Simulation summary

## MoNbW(010) surface (Fmm2), slab thickness = 4.5 Å
DFT-PBEsol results
density of states within about 0.2 eV of the Fermi energy: 1.039 states/eV per atom

## In4N3P (P-43m)
PET-OMAD-S (machine-learned potential) results
cell volume per atom: 17.7 Å3/atom

## MgSe2Zn (P3m1)
DFT-PBEsol results
lattice constant a: 4.081 Å
unit-cell parameter c: 20.15 Å

## FeNiPdPt (Pmmm), Ga(Fe), 25% Ga-doped
DFT-PBE results
density of states within about 0.4 eV of the Fermi energy: 0.790 states/eV per atom
spin polarization near the Fermi level: -44.54 %
net μ_spin per cell: 14.49 Bohr magnetons
maximum local spin moment: 3.116 Bohr magnetons

## Ti3Mo2WSe12 (P-62m)
GFN1-xTB (tight binding) results
remark: doubtful: it relaxed to a cell whose proportions differ from the given one's by over 8%
cell volume per atom: 19.4 Å3/atom

## bcc Ta
DFT-r2SCAN results
density of states within about 0.2 eV of the Fermi energy: 1.231 states/eV per atom
mean carrier speed at the Fermi energy: 6.322 10⁵ m/s

## AlO3Y(11-20) surface (R-3c), slab thickness = 7.9 Å
DFT-PBEsol results
surface energy: 1.43 J/m2

## NbO5V (Cm)
MACE-MPA-0 (machine-learned potential) results
cell volume per atom: 13.7 Å3/atom

## HTi (Fm-3m)
rSCAN results
density of states within about 0.4 eV of the Fermi energy: 0.762 states/eV per atom

## Al3N7Sc4 (C2/m)
PET-OMAD-S (machine-learned potential) results
GH: 153.6 GPa
Hill-averaged Young's modulus: 373.5 GPa
ω_max(Γ) of the simulation cell: 713.8 cm⁻¹

## CdHgSeTe (Pmm2)
DFT-r2SCAN results
lattice constant a: 4.515 Å
b-axis lattice constant: 4.518 Å
unit-cell parameter c: 6.330 Å

## AlGa3In2Sb6 (Cm)
DFT-PBEsol results
mean Sb–neighbor distance (4 nearest neighbors): 2.710 Å

## zinc-blende AlP (F-43m), Cd substituting for Al, 1 in 16
DFT-PBEsol results
remark: doubtful
energy of substitution: 2.00 eV

## vacancy-ordered double perovskite Br6Cs2Sn (Fm-3m)
rSCAN results
cell volume per atom: 36.6 Å3/atom

## rucklidgeite (PbBi2Te4) (R-3m), sheet, 2 layers
DFT-HSE06 results
computed energy gap: 0.96 eV
measured: PbBi2Te4 (R-3m): band gap = 0.23 eV (an indirect gap, at 17 K, by angle-resolved photoemission, on a single crystal)

## Ru2Si3WZr3(010) surface (Amm2), slab thickness = 17.8 Å
DFT-PBE results
density of states within about 0.2 eV of the Fermi energy: 0.543 states/eV per atom

## CGe (C2), Al(Ge) (site 1 of 3), 1 out of 15
DFT-r2SCAN results
density of states within about 0.4 eV of the Fermi energy: 0.226 states/eV per atom

## CoNiSi2(010) surface (Pmc21), slab thickness = 5.8 Å
DFT (LDA) results
workfunction: 4.25 eV

## MoSSe (Cm), sheet, 1 layer
HSE06@PBE results
electron affinity (EA): 3.68 eV

## Pb6S3Se5Zn2 (Pm), Se(S)^× (next to 3 Zn), 32-atom supercell, referenced to the pure elements
PET-OMat-S (machine-learned potential) results
formation energy E_f: -0.10 eV

## zincblende AsGa(110) surface (F-43m), slab thickness = 10.2 Å
MACE-MPA-0+D3(BJ) (machine-learned potential) results
surface energy: 0.83 J/m2
measured: surface energy = 0.86 J/m² (zinc-blende, (110) face)

## Sb2STe2 (C2/m), Bi substituting for Te (2-fold site), 25% Bi
PBEsol+D3 results
density of states within about 0.4 eV of the Fermi energy: 0.204 states/eV per atom

## GeSSn2Te2 (P3m1), Bi(Ge), 1 out of 4
PET-OMAD-S (machine-learned potential) results
energy of substitution: -0.08 eV

## Ge2SeSnTe2(010) surface (Cm), slab thickness = 4.2 Å
DFT-PBEsol results
ionization potential (IP): 4.50 eV

## Al2As3Ga(100) surface (I-4m2), slab thickness = 8.0 Å
r²SCAN+D3(BJ) results
electron affinity (EA): 4.14 eV

## NiSnZr half-Heusler(110) surface, slab thickness = 8.6 Å
DFT (LDA) results
workfunction: 4.23 eV

## MoNbS2Se2 (P3m1), W(Mo), 1 out of 4
PBE+D3(BJ) results
remark: doubtful
density of states within about 0.4 eV of the Fermi energy: 0.386 states/eV per atom

## F6KRb5 (C2/m)
DFT-PBEsol results
remark: doubtful
hole conductivity effective mass (directional harmonic mean): 2.777 m_e

## Sc2InAlO6 (R3)
DFT-HSE06 results
computed maximum bandgap in the neighbourhood of the Fermi energy: 5.527 eV
computed E_gap (HOMO-LUMO): 5.527 eV

## Hf3SSe5 (Cm), 2D sheet, 1-layer-thick film
rev-vdW-DF2 results
electron affinity (EA): 5.12 eV

## tolbachite (Cl2Cu), 2D sheet, 3-layer stack
DFT (LDA) results
magnetic moment: 0.08 μB per atom

## HfN4Nb2Ta (P3m1)
DFT-PBE results
ΔHf: -1.21 eV atom⁻¹